| crystal | space group | system | theory | remark | result | lab value |
|---|---|---|---|---|---|---|
| PrRuSi | P4/nmm | on the lattice of PrNiSi | DFT-PBEsol | - | electronic DOS in a window of about ±0.2 eV centered on the Fermi energy 2.206 states/eV per atom; spin polarization near the Fermi level 57.08 %; largest single-site spin moment (m$_{max}$) 1.883 Bohr magnetons | unstrained PrRuSi (P4/nmm): ordered moment 2.67 μB (for Pr, neutron diffraction) |
| LaPdSi$_2$ | Cmcm | - | DFT-HSE06 | doubtful: the k-mesh, or the interpolation on it, may be too coarse | electronic DOS in a window of about ±0.2 eV centered on the Fermi energy 0.336 states/eV per atom | - |
| Sr$_2$ErPt$_4$Si$_3$ | P$\bar{4}$m2 | in the unit cell of Sr$_2$ErPt$_4$Ga$_3$ | MS1 | - | electronic DOS in a window of about ±0.2 eV centered on the Fermi energy 0.672 states/eV per atom; spin polarization near the Fermi level -31.67 %; largest single-site spin moment (m$_{max}$) 2.836 Bohr magnetons | - |
| In$_4$AlN$_4$Sb | R3m | (0001) plane strained biaxially by +2% | DFT-PBEsol | - | electronic DOS in a window of about ±0.2 eV centered on the Fermi energy 0.151 states/eV per atom; E(ε) − E(0) 8.563 meV atom⁻¹; average in-plane normal stress (+ tensile, − compressive) 4.104 GPa | - |
| MgPtNiIn | F$\bar{4}$3m | +2% strain along the [111] axis, no transverse cell relaxation | vdW-DF3-opt2 | - | electronic DOS in a window of about ±0.2 eV centered on the Fermi energy 0.517 states/eV per atom; average electron speed at the Fermi level 6.678 10⁵ m/s; E(ε) − E(0) 3.767 meV atom⁻¹; tension-positive uniaxial stress 4.004 GPa | - |
| A15 V$_3$Pb | - | - | DFT-HSE06 | - | electronic DOS in a window of about ±0.2 eV centered on the Fermi energy 0.701 states/eV per atom | - |
| Au$_5$Cu$_3$ | I4mm | - | AM05 | - | electronic DOS in a window of about ±0.2 eV centered on the Fermi energy 0.264 states/eV per atom | - |
| In2B3N4As | Imm2 | +4.5% biaxial strain in the (001) plane, other dimensions held | rev-vdW-DF2 | doubtful: the k-mesh, or the interpolation on it, may be too coarse | electronic DOS in a window of about ±0.2 eV centered on the Fermi energy 0.249 states/eV per atom | - |
| Sc$_2$CuGa$_3$ | P3m1 | - | DFT-r2SCAN | - | electronic DOS in a window of about ±0.2 eV centered on the Fermi energy 0.198 states/eV per atom; G$_H$ 69.46 GPa; polycrystalline Young's modulus (Hill) 167.3 GPa; elastic modulus C$_{11}$ 195.8 GPa; elastic modulus C$_{12}$ 69.79 GPa; elastic modulus C$_{13}$ 44.80 GPa | - |
| LuCu$_4$ | I4/m | in the unit cell of LuAg$_4$ | DFT-r2SCAN | - | electronic DOS in a window of about ±0.2 eV centered on the Fermi energy 0.333 states/eV per atom; elastic modulus C$_{11}$ 9.80 GPa; elastic modulus C$_{12}$ 16.12 GPa; elastic modulus C$_{13}$ 17.39 GPa; elastic modulus C$_{33}$ 2.72 GPa; elastic modulus C$_{44}$ 22.63 GPa | - |
| NiAgCu$_5$ | R3m | ε$_{biax}$ = +2% in the (0001) plane, all other strains zero | r2SCAN+rVV10 | - | electronic DOS in a window of about ±0.2 eV centered on the Fermi energy 0.437 states/eV per atom | - |
| Sr$_2$Os$_4$GeP$_3$ | Amm2 | in the unit cell of Sr$_2$Fe$_4$GeP$_3$ | vdW-DF-C09 | - | electronic DOS in a window of about ±0.2 eV centered on the Fermi energy 0.431 states/eV per atom | - |
| Pt$_5$Au | P4/mmm | - | DFT-HSE06 | - | electronic DOS in a window of about ±0.2 eV centered on the Fermi energy 0.657 states/eV per atom | - |
| FeIr$_3$ | P6$_3$/mmc | - | HISS | not the ground state | electronic DOS in a window of about ±0.2 eV centered on the Fermi energy 0.492 states/eV per atom; spin polarization near the Fermi level 3.29 %; largest single-site spin moment (m$_{max}$) 3.668 Bohr magnetons | - |
| TaB$_3$ | R$\bar{3}$m | - | DFT-r2SCAN | - | electronic DOS in a window of about ±0.2 eV centered on the Fermi energy 0.076 states/eV per atom | - |
| CsRbOsCl$_4$Br$_2$ | I$\bar{4}$m2 | - | DFT-PBEsol | - | electronic DOS in a window of about ±0.2 eV centered on the Fermi energy 0.638 states/eV per atom; spin polarization near the Fermi level -99.74 %; G$_H$ 6.62 GPa; polycrystalline Young's modulus (Hill) 16.89 GPa; elastic modulus C$_{11}$ 23.31 GPa; elastic modulus C$_{12}$ 6.42 GPa | - |
| Rh$_3$IrAl$_4$ | P4/mmm | ε$_{biax}$ = +2% in the (110) plane, all other strains zero | DFT-PBEsol | - | electronic DOS in a window of about ±0.2 eV centered on the Fermi energy 0.340 states/eV per atom; E(ε) − E(0) 16.01 meV atom⁻¹; average in-plane normal stress (+ tensile, − compressive) 9.211 GPa | - |
| B20 MnSi | - | (110) plane strained biaxially by +0.5% | DFT-PBEsol | - | electronic DOS in a window of about ±0.2 eV centered on the Fermi energy 0.684 states/eV per atom; spin polarization near the Fermi level -37.07 %; largest single-site spin moment (m$_{max}$) 0.958 Bohr magnetons; E(ε) − E(0) 0.727 meV atom⁻¹; average in-plane normal stress (+ tensile, − compressive) 2.316 GPa | unstrained MnSi (cubic B20, P213): ordered moment 0.4 μB (for Mn, helimagnetic ordered state) |
| Hg$_2$SnSiAs$_4$ | I$\bar{4}$2m | - | optB88-vdW | - | electronic DOS in a window of about ±0.2 eV centered on the Fermi energy 0.161 states/eV per atom | - |
| ZnNi$_5$ | R32 | - | DFT-HSE06 | doubtful: the run may have ended in a false, metastable or unconverged electronic or spin state | electronic DOS in a window of about ±0.2 eV centered on the Fermi energy 0.433 states/eV per atom; spin polarization near the Fermi level -42.37 %; largest single-site spin moment (m$_{max}$) 0.868 Bohr magnetons | - |
| Zr$_2$MoGe$_2$ | P4/mbm | (100) plane strained biaxially by +2% | DFT-PBEsol | doubtful: the k-mesh, or the interpolation on it, may be too coarse | electronic DOS in a window of about ±0.2 eV centered on the Fermi energy 0.319 states/eV per atom | - |
| PtRhNiAl3 | P4mm | +2.4% uniaxial strain along [110] | v2-sregTM | - | electronic DOS in a window of about ±0.2 eV centered on the Fermi energy 0.443 states/eV per atom | - |
| CoPdNiSi6 | P3m1 | - | OFR2 | - | electronic DOS in a window of about ±0.2 eV centered on the Fermi energy 0.192 states/eV per atom | - |
| beta1-Ni$_3$Si | - | (110) plane strained biaxially by -1% | MS-PBEl | - | electronic DOS in a window of about ±0.2 eV centered on the Fermi energy 0.542 states/eV per atom; average electron speed at the Fermi level 1.639 10⁵ m/s; E(ε) − E(0) 2.975 meV atom⁻¹; average in-plane normal stress (+ tensile, − compressive) -4.748 GPa | - |
| SnMo$_2$S$_3$Se$_3$ | P3m1 | - | rev-vdW-DF2 | - | electronic DOS in a window of about ±0.2 eV centered on the Fermi energy 0.222 states/eV per atom | - |
| Nb$_5$Ni | Cmmm | -1% uniaxial deformation along [001] | SOGGA | - | electronic DOS in a window of about ±0.2 eV centered on the Fermi energy 1.020 states/eV per atom | - |
| TiGe2 | I4/mmm | on the lattice of WGe2 | SCAN+rVV10 | - | electronic DOS in a window of about ±0.2 eV centered on the Fermi energy 0.792 states/eV per atom; average electron speed at the Fermi level 4.761 10⁵ m/s | - |
| PbTiSe$_3$ | Pm$\bar{3}$m | - | DFT (LDA) | - | electronic DOS in a window of about ±0.2 eV centered on the Fermi energy 0.480 states/eV per atom | - |
| Nb3Au | Pm-3n | +1.5% uniaxial strain along [001], other dimensions held | optB88-vdW | - | electronic DOS in a window of about ±0.2 eV centered on the Fermi energy 1.482 states/eV per atom | - |
| NpCuSbO | P4/nmm | - | DFT-PBEsol | - | electronic DOS in a window of about ±0.2 eV centered on the Fermi energy 1.517 states/eV per atom; spin polarization near the Fermi level 87.72 %; largest single-site spin moment (m$_{max}$) 3.437 Bohr magnetons | - |
| HfZrW$_2$Si$_2$ | Amm2 | in the unit cell of HfTiW$_2$Si$_2$ | DFT-HSE06 | - | electronic DOS in a window of about ±0.2 eV centered on the Fermi energy 0.319 states/eV per atom | - |
| Ta$_2$W$_3$ | R$\bar{3}$m | -4.5% strain along the [0001] axis, no transverse cell relaxation | DFT-PBEsol | - | electronic DOS in a window of about ±0.2 eV centered on the Fermi energy 0.480 states/eV per atom; E(ε) − E(0) 53.16 meV atom⁻¹; tension-positive uniaxial stress -23.78 GPa | - |